Simulation summary

| compound | space group | system | measured | functional | result |
|---|---|---|---|---|---|
| Cs6Tl2Pb3Sn4 | P1 | no spin | - | r2SCAN | volume 51.3 Å³/atom |
| NaTl2Cl3 | I4/mmm | - | - | r2SCAN+rVV10 | volume 28.9 Å³/atom |
| K2Ti2O5 | C2/m | - | - | HSE06 | volume 15.7 Å³/atom |
| tetragonal Hg2CdI6 | I-42m | - | - | r2SCAN | magnetic moment 0.00 μB/atom |
| LiLuMo2O8 | I-4m2 | - | LiLuMo2O8 (scheelite-type, I41/a): band gap = 3.58 eV | r2SCANh | calculated least direct gap 4.67 eV; density 5.16 g/cm³; energy above competing phases 49 meV/atom |
| cotunnite-type BaI2 | - | - | - | PBEsol | change of the gap with temperature near 300 K at a fixed lattice -1.371 meV/K; electronic permittivity in PBEsol 4.5; static permittivity in PBEsol 13.7; mean energy of the polar phonons in PBEsol 11 meV |
| tetragonal Fe4F13 | P4/mmm | - | - | r2SCAN+U | density 3.45 g/cm³; energy above competing phases 26 meV/atom |
| tetragonal Ra3Ba2Zr3O11 | P4/mmm | - | - | r2SCAN | density 7.26 g/cm³; energy above competing phases 3 meV/atom; cohesive energy 6.36 eV/atom |
| CoSeO4·H2O | C2/c | - | - | r2SCAN+U | formation energy -1.07 eV/atom |
| triclinic Na2ZrSi2O7 | P-1 | - | - | HSE06 | volume 12.7 Å³/atom |
| tetragonal NbMnCo2As2 | I-42d | - | - | PBE | largest atomic moment 3.47 μB; magnetisation 0.52 T; size of the spin polarisation at Fermi level 100 %; lead of parallel spins over the best other order 68 meV per magnetic atom |
| rhombohedral NaSbTe2 | R-3m | - | NaSbTe2 (cubic, Fm-3m): density = 5.24 g/cm³ (calculated from lattice parameters; quenched, metastable) | r2SCAN+rVV10 | density 5.35 g/cm³; energy above competing phases -30 meV/atom; cohesive energy 2.77 eV/atom |
| tetragonal Cs2PbI2Cl2 | I4/mmm | - | optical gap = 3.04 eV | PBE | calculated band gap 2.51 eV |
| AcMnGe | P63/mmc | - | - | r2SCAN | calculated band gap 0.00 eV |
| K3AlZrBr10 | P1 | - | - | HSE06 | calculated band gap 3.46 eV |
| Fe2TeF4 | I4/mmm | transition: Néel | - | r2SCAN+U fit to orders | Curie-Weiss temperature by the fit to orders -1002 K; magnon bandwidth by the fit to orders 93 meV; magnon speed by the fit to orders 43.1 km/s |
| orthorhombic CuMnVO4 | Cmcm | - | - | r2SCAN+rVV10 | largest atomic moment 4.06 μB; magnetisation 0.00 T; lead of parallel spins over the best other order -17 meV per magnetic atom |
| orthorhombic LaZnGa | Pnma | - | - | LDA | volume 20.8 Å³/atom |
| monoclinic MnCrO3(OH) | Pm | - | - | r2SCAN | density 4.87 g/cm³; energy above competing phases 12 meV/atom; cohesive energy 4.87 eV/atom |
| K2TlRhF6 | Pc | - | - | PBEsol | density 4.87 g/cm³ |
| RbAs2F7 | C2/m | - | - | r2SCAN | density 3.59 g/cm³; energy above competing phases 22 meV/atom; cohesive energy 3.70 eV/atom |
| cubic TiH | Fm-3m | - | - | r2SCAN | volume 9.1 Å³/atom |
| CaAcV2O6 | Imm2 | double counting: following, kelvin: 600 | - | PBEsol+DMFT at 600 K, paramagnetic | paramagnet's gap by DMFT 0.0 eV; mass enhancement by DMFT 2.5; electronic heat capacity coefficient γ by DMFT, per formula unit 26.7 mJ/(mol K²); paramagnet's largest lasting local moment along one axis by DMFT 1.0 μB; largest instantaneous local moment along one axis by DMFT 1.77 μB |
| hexagonal HfTiCr2Ge2 | P-62m | - | - | r2SCAN | largest atomic moment 2.42 μB; magnetisation 0.46 T; size of the spin polarisation at Fermi level 18 % |
| orthorhombic LaF3 | Pmmn | - | LaF3 (P-3c1): formation enthalpy = -421 kcal/mol (298 K) | r2SCAN | formation energy -4.40 eV/atom |
| RbTaF6 | P312 | - | - | PBE | formation energy -3.28 eV/atom |
| orthorhombic Be3SeBr4 | I212121 | - | - | PBE | magnetic moment 0.00 μB/atom |
| tetragonal Hg2HfF8 | I-42m | - | - | HSE06 | calculated band gap 4.44 eV |
| triclinic CrReO4F2 | P1 | - | - | r2SCAN+U | volume 12.3 Å³/atom |
| NaTiSe2 | R-3m | - | - | r2SCAN | formation energy -1.40 eV/atom |
| hexagonal Sc7As3 | P63mc | - | - | PBE | volume 21.1 Å³/atom |
| tetragonal Ni2GaOF5 | I41md | - | - | r2SCAN | volume 10.8 Å³/atom |